First-principles data

- L12 scandium trialuminide: BEEF-vdW G (polycrystalline average) 73.1 GPa, Young's modulus (isotropic average) 173 GPa, aggregate Poisson's ratio 0.181, elastic constant C11 186 GPa, elastic constant C12 42.1 GPa, elastic constant C13 42.1 GPa [experimental value: shear modulus 68.4 GPa (polycrystal, ultrasonic pulse echo), Young's modulus 166 GPa (L1_2, 298 K), Poisson's ratio 0.201]